First-principles data

CdSiO₃ (cadmium metasilicate) (R-3, No. 148) was studied in HSE06 hybrid DFT, where its V/N equals 10.4 Å³ per atom. In experiments on CdSiO3 (P21/c), the volume is 12.62 Å³/atom (293 K, diffraction).
Ta substituting for vanadium in NbVO₅ (P2₁/m, No. 11) (25% Ta) was studied in HSE06 hybrid DFT, where its calculated largest gap near E_F equals 3.351 eV and its calculated energy gap between occupied and unoccupied states equals 3.351 eV.
MnCo₄Ga₅ (110) (P4/mmm, No. 123) (7.9 Å film) was studied in DFT (PBEsol), where its WF equals 4.88 eV.
BaSrTe₂ (11-20) (R3m, No. 160) (4.7 Å film) was studied in r2SCAN meta-GGA, where its ionization potential (IP) equals 4.40 eV.
A neutral Ni interstitial in NiBi2O6 (Pnnm) (36-atom cell, from the pure elements) was studied in DFT (PBEsol) (remark: doubtful), where its defect formation enthalpy ΔH_f equals 0.04 eV.
Neutral antisite Mo on the Bi sublattice in MoBiF₆ (R-3, No. 148) (32-atom cell, from the pure elements) was studied in DFT (PBEsol), where its defect formation enthalpy ΔH_f equals 1.38 eV.
The neutral Se self-interstitial in Hf₃Se₄Te₂ (C2/m, No. 12) (27-atom cell) was studied in HSE06+D3(BJ), where its calculated largest gap near E_F equals 0.724 eV and its calculated energy gap between occupied and unoccupied states equals 0.724 eV.
CaNi2P2O8 (R-3) was studied in r²SCAN50, where its calculated largest gap near E_F equals 10.57 eV, its calculated energy gap between occupied and unoccupied states equals 10.57 eV and its largest on-site spin moment equals 1.842 Bohr magnetons.
Within HSE06 hybrid DFT, Cd substituting for Zn (site 2 of 3) in zinc silicate-V (Imma, No. 74) (1 in 8) is found to have a calculated largest gap near E_F of 3.944 eV and a calculated energy gap between occupied and unoccupied states of 3.944 eV. Measurements on undoped Zn2SiO4 (willemite, R-3) find a band gap of 5.4 eV.
NaIn₂I₃ (001) (Immm, No. 71) (14.3 Å film) was studied in DFT-LDA, where its surface energy γ equals 0.24 J m⁻².
La₃ScO₆ (010) (Amm2, No. 38) (18.7 Å film) was studied in optPBE-vdW, where its ionization potential (IP) equals 4.96 eV.
The (100) surface of SrMgPt2Zn (I-4m2) (4.2 Å film) was studied in DFT-LDA, where its density of states within about 0.2 eV of the Fermi energy equals 0.322 states/eV per atom.
Na substituting for Sr in SrLaPd₂As₂ (P-3m1, No. 164) (1 in 4) was studied in SevenNet-l3i5 (machine-learned potential), where its energy of substitution equals 1.86 eV.
Within rev-vdW-DF2, an isolated sheet of SnBiSbTe₄ (P2/m, No. 10) (1 layer) (remark: doubtful: it includes the strain energy of another functional's geometry) is found to have a formation enthalpy of -0.16 eV atom⁻¹.
Cu₂CdGeS₃Se (Cm, No. 8) was studied in mBEEF, where its calculated minimum direct band gap equals 0.721 eV.
Ba₂SeTe (010) (Pmmn, No. 59) (16.9 Å film) was studied in DFT (PBEsol), where its electron affinity equals 2.72 eV.
Ag₁₂Zn₃Ga (P4/mmm, No. 123) was studied in r2SCAN meta-GGA, where its density of states within about 0.4 eV of the Fermi energy equals 0.275 states/eV per atom.
Cs₂CaCd₂S₄ (C2/m, No. 12) was studied in r2SCAN meta-GGA, where its formation enthalpy equals -1.42 eV atom⁻¹.
Within DFT-LDA, neutral antisite S on the As sublattice in La₆As₂SeS₃ (C2/m, No. 12) (36-atom cell) is found to have a density of states within about 0.4 eV of the Fermi energy of 0.427 states/eV per atom.
An isolated sheet of NbS₂ (niobium disulfide) (P-6m2, No. 187) (4 layers) was studied in vdW-DF-C09 (remark: doubtful), where its cleaving energy equals 0.59 J m⁻².
Within DFT-LDA, CoNiSn₄ (11-20) (R-3m, No. 166) (6.5 Å film) is found to have a calculated energy gap of 0.00 eV.
In substituting for W in a sheet of WSe₂ (tungsten diselenide) (1 in 12) was studied in DFT-LDA (remark: doubtful: the moment doesn't fit the electron count, so bands are partly filled on this k-mesh), where its total spin magnetic moment of the cell equals 0.851 Bohr magnetons and its largest on-site spin moment equals 0.089 Bohr magnetons.
Within r2SCAN meta-GGA, a neutral Br vacancy (3-fold site) in KAuBr6 (P-1) (32-atom cell) is found to have a total spin magnetic moment of the cell of 1 Bohr magnetons and a largest on-site spin moment of 0.314 Bohr magnetons.
Within DFT (PBEsol), Cr substituting for Pt in Li₂PtH₆ (lithium hexahydridoplatinate(IV)) (Fm-3m, No. 225) (1 in 8) is found to have an energy of substitution of 5.14 eV.